According to DFT-HSE06, Sn4S5Se3 in R3m has a calculated widest gap near the Fermi level of 1.444 eV and a calculated gap between filled and empty levels of 1.444 eV. Measurements on SnS1.25Se0.75 (alloy, P-3m1) find an optical gap of 1.71 eV (300 K, piezoreflectance).
According to DFT-PBEsol, In3AsSb2 (11-20) in P3m1, No. 156 (film thickness 6.8 Å) has an ionization energy of 4.7 eV.
According to PET-OMat-S (machine-learned potential), a Ge-on-Si substitution (5-fold site) in LaIrSi3 in I4mm, No. 107 (1-in-15 replacement) has a substitution energy of 0.2 eV.
According to HSE06@PBE, the (101) surface of Na4SSe in P4/mmm (7.7 Å film) has an ionization energy of 4.7 eV.
At the DFT-PBEsol level, a neutral Ti monovacancy in a sheet of TiS3 (32-atom cell, S-rich growth conditions) shows a defect formation energy of 2.5 eV.
According to revTPSS, ordered Cs0.5Rb0.5H in R-3m, No. 166 has a calculated band gap of 2.9 eV.
At the DFT-r2SCAN level, a neutral Cu-on-As antisite in NaCuAs in P63/mmc (24-atom cell, from the pure elements) (remark: doubtful: it includes the strain energy of another functional's geometry) shows a defect formation energy of 2.2 eV.
According to DFT-PBEsol, Heusler Ru2TiSn (110) in Fm-3m, No. 225 (film thickness 8.8 Å) has a calculated band gap of 0.0 eV.
At the RPBE level, NbWC2 in P4/mmm, No. 123 shows a density of states within about 0.4 eV of the Fermi level of 0.449 states/eV per atom and an energy of mixing from NbC and WC in the Fm-3m structure of -7.115 meV/atom.
At the DFT-r2SCAN level, a neutral Ru monovacancy (10-fold site) in Ru3Ga4 in P-1, No. 2 (periodic cell with 35 atoms) shows a density of states within about 0.4 eV of the Fermi level of 0.642 states/eV per atom.
At the DFT-PBEsol level, TiGeSi in F222, No. 22 shows a lattice constant a of 4.881 Å, a lattice constant b of 8.356 Å, a lattice constant c of 8.632 Å, a density of 5.606 g/cm³, a mean distance to the nearest neighbour of 2.575 Å and a shortest distance between two atoms of 2.574 Å.
At the DFT (LDA) level, Zn3SSe2 (11-20) in P3m1, No. 156 (film thickness 6.0 Å) shows an ionization energy of 6.1 eV.
According to DFT-PBE, a neutral Zr vacancy in monoclinic ZrO2 in P21/c (24-atom cell) has a mean outward shift of the defect site's first shell of neighbours of 0.184 Å and a largest shift of a host atom of 0.364 Å.
According to DFT-r2SCAN, an Al-on-Ge substitution in GeSiN2O in P1, No. 1 (1-in-7 replacement) has a net spin moment of the cell of 1 μB and a largest spin moment on one atom of 0.213 μB.
According to PET-OMAD-S (machine-learned potential), Ca4In4SbAs3 in R3m, No. 160 has a shear modulus (Hill average) of 30.13 GPa, a Young's modulus (Hill average) of 73.42 GPa, an elastic constant C11 of 75.25 GPa, an elastic constant C12 of 24.25 GPa, an elastic constant C13 of 28.22 GPa and an elastic constant C33 of 79.90 GPa.
According to DFT-PBE, a neutral Mo monovacancy in ordered W0.5Mo0.5Se2 in P-6m2, No. 187 (24-atom cell, chemical potentials of the pure elements) (remark: doubtful: it includes the strain energy of another functional's geometry) has a defect formation energy of 4.9 eV.
According to DFT-PBE, SnGeSi2O8 in Cmm2, No. 35 (remark: doubtful: it includes the strain energy of another functional's geometry) has an energy of formation of -2.0 eV/atom.
According to DFT-r2SCAN, a S-on-N substitution in Ca2InN in P21/m, No. 11 (1-in-8 replacement) has a substitution energy of -2.4 eV.
According to DFT (LDA), 2H-Ag has a volume of 16 Å³/atom. In experiments on it, the volume is 17.81 Å³/atom (diffraction).
According to r²SCAN+rVV10, NaCl-type SnSe (110) (film thickness 6.3 Å) has a work function of 4.2 eV. As measured, SnSe (Pnma) has a work function of 3.9 eV.
At the DFT-r2SCAN level, a thin film exposing the (010) face of HfWO4 (film thickness ca. 10 Å, Miller indices {110} referred to the underlying tetragonal lattice) shows a density of states within about 0.2 eV of the Fermi level of 0.653 states/eV per atom.
According to DFT-HSE06, a nanosheet of NbSSe (remark: doubtful: this k-mesh is coarse for a metal) has a work function of 4.7 eV.
At the DFT-PBE level, ZrNiSi2 (100) in Pmn21, No. 31 (film thickness 3.8 Å) (remark: doubtful) shows a work function of 4.1 eV.
At the RPBE level, S in P3221, No. 154 shows a calculated widest gap near the Fermi level of 2.540 eV and a calculated gap between filled and empty levels of 2.540 eV. Measurements on S (native sulfur, Fddd) find a band gap of 2.6 eV (approximate).
At the PET-OMat-S (machine-learned potential) level, ordered In0.4Al0.6P in Imm2, No. 44 shows a bulk modulus of 73 GPa.
According to DFT (LDA), ZrTi4N5 in I4/mmm has an energy of formation of -2.1 eV/atom.
According to DFT-PBE, a neutral Mo vacancy (site 1 of 2) in WMo3C4 in Pmm2 (32-atom cell) has a density of states within about 0.4 eV of the Fermi level of 0.321 states/eV per atom.
At the DFT-PBEsol level, a neutral Sb antisite on the P site in Al4PAs2Sb in Pmm2, No. 25 (periodic cell with 32 atoms) shows a mean outward shift of the defect site's first shell of neighbours of 0.208 Å and a largest shift of a host atom of 0.209 Å.
According to PBE+D3(BJ), a nanosheet of Bi4AsTe4Cl in C2/m, No. 12 (1-layer slab) has a cleavage energy of 0.5 J/m2.
According to DFT-PBE, In2NP in P3m1 has a volume of 21 Å³/atom.
At the DFT (LDA) level, a neutral Si self-interstitial in HfTaSi2 in R-3m, No. 166 (periodic cell with 28 atoms) shows a density of states within about 0.4 eV of the Fermi level of 0.493 states/eV per atom.
According to PBE+D3(BJ), zinc-blende GaP (110) in F-43m, No. 216 (film thickness 9.6 Å) has an ionization energy of 5.3 eV. Experimentally, the (110) surface of GaP (F-43m) has an ionisation energy of 6.01 eV ((110) face).